Computed values

According to PBEsol, cubic AgBiCl<sub>6</sub>Cs<sub>2</sub> has a bulk modulus B<sub>0</sub> of 30 GPa.
According to PBEsol0, Mg2BN2Cl (C2/c, no. 15) has a calculated band gap of 5.44 eV.
According to LDA, Fe<sub>2</sub>O<sub>3</sub> (R-3c) (remark: doubtful: it includes the strain energy of another functional's geometry) has an E<sub>form</sub> of -1.63 eV/atom. Measurements on Fe2O3 (R-3c) find a formation enthalpy of -824.2 kJ/mol, or -1.708 eV/atom (α, 298 K).
At the HISS level, AuLiNb (Cmme) shows a density of states within about 0.2 eV of the Fermi energy of 0.291 states/eV per atom.
According to PBEsol, Ag<sub>2</sub>InS<sub>4</sub>Sc (I-4) has a mean atomic volume of 23.5 Å³ per atom.
At the mBEEF level, AgBa<sub>2</sub>CCo (P4/mmm) shows an E<sub>form</sub> of 0.05 eV/atom.
According to PBEsol, ordered Sc<sub>0.4</sub>In<sub>0.2</sub>Al<sub>0.4</sub>N (C2/m) (-1% equibiaxial strain in (001)) has a total (electronic + ionic) dielectric constant of 36.1.
According to PBEsol, Ni<sub>2</sub>SnZr (P6<sub>3</sub>/mmc) (remark: without LO-TO splitting) has a highest optical phonon frequency at Γ of 239 cm-1.
At the LDA level, ordered AgIn<sub>0.5</sub>Ga<sub>0.5</sub>S<sub>2</sub> (I-42m) shows an E<sub>form</sub> of -0.61 eV/atom.
At the MACE-MPA-0 (machine-learned potential) level, HfAgCu4 (F-43m) shows an isotropic shear modulus μ (Hill approximation) of 60.51 GPa, an isotropic Young's modulus in the Voigt–Reuss–Hill (VRH) scheme of 157.4 GPa, an elastic modulus C<sub>11</sub> of 197.9 GPa, an elastic modulus C<sub>12</sub> of 98.36 GPa, an elastic modulus C<sub>44</sub> of 68.95 GPa and a Voigt-Reuss-Hill Poisson ratio ν<sub>VRH</sub> of 0.301.
At the PBEsol level, CuV<sub>2</sub> (Fmmm) (using the V<sub>2</sub>Pd cell parameters) shows a mean nearest-neighbour distance of 2.590 Å and an average distance from the Cu site to its 12 nearest neighbors of 2.700 Å.
According to PBEsol+D3, AgGaHg<sub>2</sub>Te<sub>4</sub> (I-42m) (+1.2% equibiaxial strain in (001)) has a mean atomic volume of 31.2 Å³ per atom.
At the HISS level, As<sub>2</sub>Ga<sub>4</sub>NP (Amm2) shows a mean atomic volume of 18.6 Å³ per atom.
According to BEEF-vdW, I<sub>2</sub>Sn (C2/m) has a calculated band gap of 1.83 eV. When it is measured, the band gap is 2.4 eV.
According to HSE06, KNaCa2Br6 (R3) (on the lattice of KNaSr2Br6) has a mean nearest-neighbour distance of 3.013 Å and an average distance from the Ca site to its 6 nearest neighbors of 2.981 Å.
According to PBEsol, Ge<sub>2</sub>V (I4/mmm) has a density of states within about 0.2 eV of the Fermi energy of 0.429 states/eV per atom and an average electron speed at the Fermi level of 4.824 10⁵ m/s.
At the BEEF-vdW level, Sr9Te2Se (C2/m) shows a mean atomic volume of 48.8 Å³ per atom.
According to r2SCAN+rVV10, InLiO<sub>2</sub> (R-3m) has an E<sub>form</sub> of -2.01 eV/atom.
According to LDA, BaCaSb (P4/nmm) (remark: doubtful: the average over energy may be far from the value at the Fermi level itself, and can even change the other way) has a density of states within about 0.4 eV of the Fermi energy of 1.168 states/eV per atom.
According to MACE-MPA-0 (machine-learned potential), ordered In<sub>0.5</sub>Ga<sub>0.5</sub>Se (C2/c) (remark: without LO-TO splitting) has a highest optical phonon frequency at Γ of 255 cm-1.
According to r2SCAN, N<sub>5</sub>Ti<sub>4</sub> (I4/m) has a length of lattice vector a of 6.661 Å, a unit-cell edge length c of 4.127 Å, a ρ of 4.742 g/cc and a mean nearest-neighbour distance of 2.038 Å.
At the PBEsol level, Sr2Ag2PAs (P-6m2) (remark: without LO-TO splitting) shows a highest optical phonon frequency at Γ of 226 cm-1.
At the HSE06 level, Ti2IrSi2 (Immm) shows an E<sub>form</sub> of -0.90 eV/atom.
At the r2SCAN level, BaO<sub>6</sub>SiTe (P-6c2) (remark: without LO-TO splitting) shows a highest optical phonon frequency at Γ of 815 cm-1.
According to LDA, AlSiTe<sub>3</sub> (P-31m) has a calculated minimum direct energy gap of 1.191 eV.
According to PBEsol, Al<sub>2</sub>O<sub>6</sub>TiZn (R3) has a θ<sub>D</sub> from elastic constants of 727.0 K.
According to PBEsol, AgSiZn<sub>5</sub> (P4/mmm) has a bulk modulus B<sub>0</sub> of 92 GPa.
According to AM05, Al<sub>2</sub>Ti (Cmmm) (-3% equibiaxial strain in (100)) has a mean atomic volume of 14.9 Å³ per atom. Measurements on unstrained Al2Ti (Cmmm) find a volume of 16.09 Å³/atom (diffraction).
According to r2SCAN+SOC, C<sub>2</sub>V<sub>2</sub>Zr (R-3m) has a mean atomic volume of 11.8 Å³ per atom.
At the WC level, InLiPtTi (F-43m) shows a calculated band gap of 1.02 eV.
According to r2SCAN, AsAu (Cmcm) (using the AuSb cell parameters) has a density of states within about 0.2 eV of the Fermi energy of 0.444 states/eV per atom and an average electron speed at the Fermi level of 5.835 10⁵ m/s.
At the r2SCAN level, Ba<sub>2</sub>O<sub>6</sub>Sb (Fm-3m) (remark: doubtful: a missing or small moment may come from starting with too little spin, or none) shows a density of states within about 0.2 eV of the Fermi energy of 1.416 states/eV per atom.